Calculated properties

MoW<sub>3</sub>Sn<sub>4</sub>Ti<sub>6</sub>O<sub>32</sub> (No. 1) by r²SCAN+rVV10 => volume 11.3 Å³ per atom
SnSi<sub>2</sub>O<sub>6</sub> (No. 15) by DFT-HSE06 => volume 12.2 Å³ per atom
HfS<sub>3</sub> (No. 11), non-spin-polarized by r²SCAN+rVV10 => volume 20.4 Å³ per atom
Cu3SbSe3 (Pnma) by HSE06+D3 => volume 19.6 Å³ per atom [expt.: volume = 20.70 Å³/atom (diffraction)]
ScCuBa<sub>2</sub>O<sub>4</sub> (No. 123) by DFT-HSE06 => volume 17.0 Å³ per atom
NaGe<sub>28</sub>MoTe<sub>6</sub>Se<sub>24</sub> (No. 1) by DFT-r2SCAN => volume 24.7 Å³ per atom
Be2GeSiP4 (I-4) by DFT-r2SCAN => volume 17.1 Å³ per atom
MoVCuO<sub>6</sub> (No. 2) by r²SCAN+U+rVV10 => volume 11.4 Å³ per atom
Co<sub>2</sub>Te<sub>2</sub>BrCl (No. 25) by r²SCAN+rVV10 => volume 22.3 Å³ per atom
PdSrO<sub>3</sub> (No. 62) by DFT-r2SCAN => volume 12.4 Å³ per atom
MgPbTeO<sub>6</sub> (No. 102) by r²SCAN+rVV10 => volume 11.9 Å³ per atom
CoSb<sub>2</sub> (No. 18) by DFT-r2SCAN => volume 20.1 Å³ per atom
ZnMg<sub>3</sub>N<sub>2</sub>F<sub>2</sub> (No. 44) by r²SCAN+rVV10 => volume 10.8 Å³ per atom
InBiSe<sub>2</sub> (No. 11) by r²SCAN+rVV10 => volume 27.4 Å³ per atom
SnLaGe (No. 63) by DFT-r2SCAN => volume 27.6 Å³ per atom
Ta<sub>7</sub>Sn<sub>3</sub>O<sub>20</sub> (No. 15) by DFT-r2SCAN => volume 13.1 Å³ per atom